## PdPtSbI (P3m1), (11-20) surface, 8.5 Å film
GGA-PBE results
surface energy γ: 0.34 J/m²

## low cristobalite (silica), (100) surface plane, 5.0 Å thick film
PW91 results
IP: 8.65 eV
experiment: SiO2 (amorphous): ionisation energy = 9.4 eV

## (110)-oriented chalcopyrite copper gallium diselenide surface (#122), 8.0 Å thick film
HSEsol results
IP: 5.97 eV

## (110)-oriented rubidium auride surface (#221), 14.8 Å thick film
GGA-PBE results
nearest-neighbor distance averaged over all atoms: 3.590 angstrom
vertical distance between the film's topmost and bottommost nuclei: 11.81 angstrom
minimum interatomic distance: 3.573 angstrom

## WMoS3Te (P3m1), Sb substituting for W, 1 in 4
r2SCAN+D3(BJ) results
a: 3.344 angstrom
c-axis length: 12.59 angstrom
average nearest-neighbor distance at the 6-coordinate dopant site: 2.568 angstrom
lattice volume change on a per-atom basis: 4.033 %

## Ti2SeS3, sheet
GGA-PBEsol results
IP: 6.36 eV

## chromium iron boride (CrFeB8) (#10), (110) surface plane, 5.0 Å thick film
GGA-PBE results
remark: doubtful
DOS within ~0.2 eV of EF: 0.276 states/eV per atom

## (001)-oriented Ge5 Si1 Ta3 surface (#5), 20.3 Å thick film
r²SCAN results
DOS within ~0.2 eV of EF: 0.438 states/eV per atom

## titanium platinum silicide (TiPtSi) (#62), (001) surface plane, 7.4 Å thick film
GGA-PBE results
vacuum work function: 4.23 eV

## rutile TiO2 (P42/mnm), (100) surface, 4.6 Å film
GGA-PBE results
remark: doubtful: it includes the strain energy of another functional's geometry
surface energy γ: 0.64 J/m²
experiment: TiO2 (rutile, P42/mnm): mean surface energy = 2.2 J/m² (surface enthalpy)

## iridium platinum nickel silicide (IrPt2Ni5Si4) (#156), Ag_Ni (next to 4 Ni, 3 Pt and 3 Si), 20% Ag substitution
AM05 results
DOS within ~0.4 eV of EF: 0.396 states/eV per atom

## lithium calcium nitride (LiCaN) (#62), (010) surface plane, 7.3 Å thick film
r²SCAN results
IP: 3.08 eV

## titanium phosphide (Ti2P) (#189)
GGA-PBEsol results
DOS within ~0.4 eV of EF: 0.764 states/eV per atom

## hafnium vanadium nitride (HfVN2) (#187), neutral Hf_i, supercell size: 32 atoms
r²SCAN results
remark: doubtful: a missing or small moment may come from starting with too little spin, or none
DOS within ~0.4 eV of EF: 0.584 states/eV per atom

## ordered Ge0.25Si1.75C (#156)
r2SCAN+rVV10 results
DOS within ~0.4 eV of EF: 0.177 states/eV per atom

## Hf2Au intermetallic (#139), Ti_Hf, -0.75% biaxial strain in the (001) plane, 1/18 doping
AM05 results
DOS within ~0.4 eV of EF: 0.498 states/eV per atom

## ordered K0.25Na0.75Au2 (#156)
PET-MAD-S 1.6 (machine-learned potential) results
atomic volume: 21.0 A^3/atom

## strontium cadmium antimonide (SrCd2Sb2) (#164)
GGA-PBEsol results
remark: doubtful: it includes the strain energy of another functional's geometry
formation enthalpy: -0.50 eV atom⁻¹

## potassium carbide (KC) (#71), (100) surface plane, 4.7 Å thick film
GGA-PBEsol results
electron affinity χ: 0.78 eV

## Ga3 Se1 Te2 (#12)
PBE+D3(BJ) results
hole effective mass mh* harmonically averaged over directions: 0.318 mₑ

## divanadium hydride (#12), Bi_V, 1 of 24 replaced
GGA-PBE results
substitution energy: 1.32 eV

## Hf1 Si8 Ti1 W1 Zr1 (#3)
SCAN results
remark: doubtful: it includes the strain energy of another functional's geometry
formation enthalpy: -0.39 eV atom⁻¹

## In4 N3 P1 (#25), Hg_In (next to 4 N), 12.5% Hg substitution
r²SCAN results
a: 3.620 angstrom
lattice parameter b: 7.514 angstrom
c-axis length: 5.303 angstrom
average nearest-neighbor distance at the 4-coordinate dopant site: 2.340 angstrom
lattice volume change on a per-atom basis: 1.537 %

## Ba2YNbO6 (Fm-3m), (110) surface, 6.0 Å film
GGA-PBE results
theoretical direct gap Eg,dir: 2.272 eV
experiment: bulk Ba2YNbO6 (Fm-3m): band gap = 3.8 eV (powder, diffuse reflectance)